{"compound": "F2 O3 Rb6 Te2", "space_group": "R3m, #160", "method": "DFT (r2SCAN)", "V/N [Å3/atom]": 27.7}
{"compound": "B2 Mg2 O4 Ti3", "space_group": "P-6m2, #187", "method": "DFT (r2SCAN)", "V/N [Å3/atom]": 9.2}
{"compound": "Ga12 P10 S1 Se2", "space_group": "P21, #4", "method": "hybrid DFT (HSE06)", "V/N [Å3/atom]": 21.2}
{"compound": "Al2 Ba3 N4", "space_group": "Pnna, #52", "method": "DFT (r2SCAN)", "V/N [Å3/atom]": 17.7}
{"compound": "Bi1 S3 Sc1", "space_group": "Pnma, #62", "method": "DFT (r2SCAN)", "V/N [Å3/atom]": 22.5}
{"compound": "B10 Mg3 Ti2", "space_group": "P6/mmm, #191", "method": "DFT (r2SCAN)", "V/N [Å3/atom]": 9.1}
{"compound": "Ca4 S5 Sn1", "space_group": "I4/mmm, #139", "method": "hybrid DFT (HSE06)", "V/N [Å3/atom]": 23.5}
{"compound": "Br5 Cl1", "space_group": "C2, #5", "method": "r²SCAN+D4", "V/N [Å3/atom]": 32.2}
{"compound": "Au2 Na2 Rb2 Te5", "space_group": "Imm2, #44", "method": "DFT (r2SCAN)", "V/N [Å3/atom]": 33.0}
{"compound": "As4 Ba1 Pd4", "space_group": "I4/m, #87", "method": "DFT (r2SCAN)", "V/N [Å3/atom]": 22.4}
{"compound": "Br2 O1 Ta1", "space_group": "Pmmn, #59", "method": "r²SCAN+rVV10", "V/N [Å3/atom]": 22.6}
{"compound": "La3Ir2HgC2", "space_group": "Pmmm", "method": "r²SCAN+rVV10", "V/N [Å3/atom]": 21.4}
{"compound": "Ba2 Bi3 K2 Rb1", "space_group": "I-42m, #121", "method": "r²SCAN+rVV10", "V/N [Å3/atom]": 43.5}
{"compound": "As1 I2 Sc3 Se2", "space_group": "Immm, #71", "method": "HSE06+D3", "V/N [Å3/atom]": 26.1}
{"compound": "K2TeI2Cl4", "space_group": "C2/m", "method": "r²SCAN+rVV10", "V/N [Å3/atom]": 33.1}
{"compound": "Cs1 O12 Se1 Te1 V3", "space_group": "P63, #173", "method": "DFT (PBEsol)", "V/N [Å3/atom]": 14.2}
{"compound": "Cr1 Li2 O3", "space_group": "Immm, #71", "method": "r²SCAN+U", "V/N [Å3/atom]": 8.1}
{"compound": "I6 K1 Na1 Sn2", "space_group": "R3, #146", "method": "DFT (r2SCAN)", "V/N [Å3/atom]": 43.3}
{"compound": "ZrTiTlC", "space_group": "P-3m1", "method": "DFT (r2SCAN)", "V/N [Å3/atom]": 16.9}
{"compound": "Ca2OsSiI", "space_group": "R3m", "method": "DFT (r2SCAN)", "V/N [Å3/atom]": 25.8}
{"compound": "Hf1 Ni1 S2", "space_group": "R3m, #160", "method": "r²SCAN+rVV10", "V/N [Å3/atom]": 17.7}
{"compound": "Cl3 Hf1 K5 Te3", "space_group": "P21/m, #11", "method": "r²SCAN+rVV10", "V/N [Å3/atom]": 32.9}
{"compound": "cubic inverse perovskite Ca3GeO", "method": "DFT (r2SCAN)", "V/N [Å3/atom]": 20.8, "measured": "volume 21.14 Å³/atom (diffraction)"}
{"compound": "CsAgCl2", "space_group": "Cmcm", "method": "HSE06+D3", "V/N [Å3/atom]": 28.7, "measured": "volume 29.84 Å³/atom (diffraction)"}